Computed values

1. triclinic GaInZnTe₂Se₂ (P1, triclinic): r2SCAN+rVV10 (remark: without LO-TO splitting) maximum zone-center phonon frequency (no LO-TO splitting) 232 cm^-1
2. monoclinic Sn₂K₂Se₅ (C2/c, monoclinic): r2SCAN+rVV10 formation energy -0.9 eV per atom
3. trigonal Ca₂SrP₂ (P3̄m1, trigonal): r2SCAN+rVV10 (remark: without LO-TO splitting) maximum zone-center phonon frequency (no LO-TO splitting) 270 cm^-1
4. orthorhombic CuCsS (Cmcm, orthorhombic): r2SCAN+rVV10 root-mean-square displacement of Cs along one axis at 0 K 0.052 Å, root-mean-square displacement of Cu along one axis at 0 K 0.054 Å, root-mean-square displacement of S along one axis at 0 K 0.064 Å
5. AlB2-type zirconium boride, at a temperature of 600 K: r²SCAN frequency at which the normalised accumulated lattice thermal conductivity reaches 50% 156 cm^-1, frequency at which the normalised accumulated lattice thermal conductivity reaches 90% 556 cm^-1
6. monoclinic CoLiF₄ (P2₁/c, monoclinic): r2SCAN+U cell volume per atom 11 A^3/atom [measured: volume 10.65 Å³/atom (diffraction)]
7. triclinic V₅MgO₁₀ (P1, triclinic): r2SCAN+U and HSE06 largest longitudinal component of the piezoelectric stress tensor in any direction 0.94 C/m², piezoelectric coefficient d_33 maximized over crystal orientation 4.0 pC/N, largest shear piezoelectric modulus d 6.4 pC/N, absolute value of the hydrostatic piezoelectric charge coefficient 4.3 pC/N, maximum longitudinal g coefficient 22.6 mV m/N, max. coupling kt² 2.0 %
8. hexagonal Zn₅Nd (P6/mmm, hexagonal): r²SCAN temperature coefficient of resistivity at 300 K 0.35 % per K, electrical resistivity at 77 K 5.3 micro-ohm cm, resistivity of a 8 nm nanowire along the most favorable of the three axes at 300 K 30 micro-ohm cm, electronic mean free path λ at T = 300 K weighted by contribution to the current 6.8 nm, Drude scattering time τ at 300 K 8.6 fs, electronic thermal conductivity LσT at 300 K (Wiedemann–Franz) 27 W/m·K
9. cubic AlGa₇P₈ (F4̄3m, cubic), electrons: HSE06 + spin-orbit coupling peak thermoelectric power factor per relaxation time at 600 K for a thermopower magnitude of 100 μV/K or more 40 ×10¹⁰ W/(m K² s)
10. orthorhombic Zr₄SiN₂ (Cmcm, orthorhombic): r²SCAN (remark: without LO-TO splitting) maximum zone-center phonon frequency (no LO-TO splitting) 515 cm^-1
11. orthorhombic AgSbS (Pnma, orthorhombic), electrons: HSE06 + spin-orbit coupling Seebeck coefficient (1e+18 cm⁻³ doping, 600 K) -585 μV/K, Seebeck coefficient (1e+19 cm⁻³ doping, 600 K) -392 μV/K, Seebeck coefficient (1e+20 cm⁻³ doping, 600 K) -197 μV/K, Seebeck coefficient (1e+21 cm⁻³ doping, 600 K) -45 μV/K
12. rhombohedral TlSbTeSe (R3m, rhombohedral): r2SCAN+rVV10 centroid of the phonon DOS 79 cm^-1, Debye temperature from the mean lattice vibrational frequency 151 K, largest gap in the vibrational density of states (VDOS) 0 cm^-1, vibrational zero-point energy 14.7 meV per atom, c_V(298 K) 0.185 J g⁻¹ K⁻¹